## Ti2Mg3O7 (space group Cmc21), ε_biax = +1.2% in the (001) plane
GGA-PBEsol results
volume: 10.2 Å³/atom

## ordered Hg0.5Zn0.5Se (space group P3m1)
SevenNet-l3i5 (machine-learned potential) results
bulk modulus: 48 GPa

## NbTaK2O6 (space group R3m), at 4 GPa
revPBE results
calculated smallest direct gap: 2.129 eV

## AlAgGe (space group F-43m)
MACE-MPA-0 (machine-learned potential) results
volume: 19.8 Å³/atom

## TaScO4 (space group P-4m2), at 5 GPa
PET-OMAD-S+D3(BJ) (machine-learned potential) results
volume: 9.9 Å³/atom

## Sn2Ge3SiN8 (space group Cm), +1.5% biaxial strain in the (001) plane, other dimensions held
GGA-PBEsol results
calculated band gap: 0.91 eV

## NiTi (space group P-6m2), at 7.5 GPa
EAM (force field) results
volume: 13.6 Å³/atom
measured: NiTi (P21/m) at ambient pressure: volume 13.69 Å³/atom (diffraction)

## TlSbO2 (space group P4mm), ε_biax = -2.25% in the (001) plane
GW (G0W0 from PBE) results
calculated smallest direct gap: 1.999 eV